Computed values

Q: What does PBEsol give for ordered Ba0.25Ca0.75RuO3 in Pm (remark: doubtful)?
A: The largest spin moment on one atom is 1.121 μB.

Q: What does HSE06 give for the (100) surface of KNaEuNbO5 in P4/nmm (11.3 Å film)?
A: The largest spin moment on one atom is 6.000 μB.

Q: What does HSE06 give for AgCu2MnSe4 in I-42m?
A: The largest spin moment on one atom is 3.701 μB.

Task: estimate the MS1 result for a Ru_Fe center in MnFe2Al in I4/mmm (1 out of 16) (remark: doubtful: the cells may be in different spin or electronic states, so their differences needn't come from the stated change).
Answer: largest spin moment on one atom 2.187 μB

Q: What does HSE06 give for CuGeO3 in P21/c?
A: The largest spin moment on one atom is 0.767 μB.

Q: What does LDA give for the (110) surface of Mn2As2O7 in C2/m (10.4 Å film) (remark: not the ground state)?
A: The largest spin moment on one atom is 4.750 μB.

Task: estimate the r2SCAN+D3(BJ)-ATM result for a W_Si center in ZnSiO3 ilmenite (1 out of 8) (remark: doubtful: the result may have an error that comes from the set-up or the analysis).
Answer: largest spin moment on one atom 1.063 μB

Q: What does WC give for a (110) slab of CuV2O6 in P-1 (9.6 Å thick film)?
A: The largest spin moment on one atom is 0.553 μB.

Q: What does PBEsol give for quadruple perovskite YMn3Al4O12 (remark: not the ground state)?
A: The largest spin moment on one atom is 3.341 μB, the Poisson's ratio (Hill average) is 0.246, the longitudinal speed of sound in a polycrystal is 9.009 km/s, the transverse speed of sound in a polycrystal is 5.226 km/s and the elastic Debye temperature is 824.8 K.

Q: What does r2SCAN give for a (11-20) slab of FeCo4Ni3 in R3m (3.7 Å thick film)?
A: The largest spin moment on one atom is 3.213 μB.

Q: What does r2SCAN+rVV10 give for NiWO4 in P2/c (remark: not the ground state)?
A: The largest spin moment on one atom is 1.674 μB.
As measured, it has an ordered moment of 2.25 μB (for Ni, by neutron diffraction, on a single crystal).

Q: What does r2SCAN+rVV10 give for a Sb_Pb center in tetragonal PbTiO3 (1 out of 8)?
A: The largest spin moment on one atom is 0.123 μB.

Q: What does r2SCAN+rVV10 give for a (010) slab of double perovskite LiLa2ReO6 (11.3 Å thick film) (remark: doubtful: differences from other cells or methods may come from unequal k-meshes, smearings or other settings)?
A: The largest spin moment on one atom is 1.548 μB.

Q: What does r2SCAN give for Na4LiRuO4 in C2?
A: The largest spin moment on one atom is 2.222 μB and the energy of mixing from Li5RuO4 and Na5RuO4 in the C2/m structure is 33.08 meV/atom.

Task: estimate the r2SCAN+rVV10 result for FeMoO4Cl in P4/nmm (remark: not the ground state).
Answer: largest spin moment on one atom 4.055 μB

Q: What does r2SCAN+rVV10 give for a (010) slab of SrCuCo2F8 in Cmmm (7.2 Å thick film)?
A: The largest spin moment on one atom is 2.745 μB.

Q: What does PBEsol give for calcite-type FeBO3?
A: The largest spin moment on one atom is 3.804 μB.
As measured, FeBO3 (R-3c) has an ordered moment of 4.7 μB (for Fe, at 77 K).

Task: estimate the HSE06 result for a slab cut parallel to the (110) plane of InMnI3 (slab thickness of about 8 Å, surface indexed in the ordered cell) (remark: not the ground state).
Answer: largest spin moment on one atom 4.557 μB

Q: What does HSE06 give for Fe2Ga2S5 in P-3m1 (remark: not the ground state)?
A: The largest spin moment on one atom is 3.595 μB.

Q: What does PBEsol give for Na3PuO4 in Fmmm?
A: The largest spin moment on one atom is 2.619 μB.

Task: estimate the PBEsol result for a Si_O center (6-fold site) in hexagonal La2O3 in P-3m1 (dopant: Si, 11.1%) (remark: doubtful: two programs disagree under PBEsol).
Answer: largest spin moment on one atom 0.828 μB

Task: estimate the LDA result for In15Ga9Te12AsSe11 in P31m (remark: doubtful).
Answer: largest spin moment on one atom 0.070 μB

Task: estimate the HSE06 result for a slab cut parallel to the (100) plane of Sr2NiO3Cl (around 8 angstroms thick, outermost nickel swapped out for cobalt).
Answer: largest spin moment on one atom 2.922 μB

Q: What does PBEsol give for a slab cut parallel to the (110) plane of Sc2CoGa (around 9 angstroms thick, outermost gallium swapped out for ruthenium) (remark: doubtful)?
A: The largest spin moment on one atom is 0.357 μB.

Q: What does HSE12 give for a (010) slab of Mn2TiS4 in Cm (8.0 Å thick film)?
A: The largest spin moment on one atom is 4.251 μB.

Q: What does HISS give for BaOsF6 in R-3m?
A: The largest spin moment on one atom is 1.281 μB.

Task: estimate the r2SCAN result for RbAmO2F2 in R-3m.
Answer: largest spin moment on one atom 3.530 μB

Q: What does MGGAC give for Ag2BaFeV2O8 in P-3m1?
A: The largest spin moment on one atom is 3.724 μB.

Task: estimate the r2SCAN+rVV10 result for β-Ni2P2O7 (remark: not the ground state).
Answer: largest spin moment on one atom 1.738 μB

Q: What does SCAN+rVV10 give for a two-dimensional (2D) nanosheet of Mn2GeI6 in P-31m (1 layer thick) (remark: not the ground state)?
A: The largest spin moment on one atom is 4.470 μB.

Task: estimate the HSE06 result for a (100) slab of BaTiNiAs2 in I-4m2 (6.0 Å thick film).
Answer: largest spin moment on one atom 0.730 μB

Q: What does RS-DDH give for an As_Se center in ordered CaSe0.5Te0.5 in P4/mmm (dopant: As, 10%) (remark: doubtful: differences from other cells or methods may come from unequal k-meshes, smearings or other settings)?
A: The largest spin moment on one atom is 0.521 μB.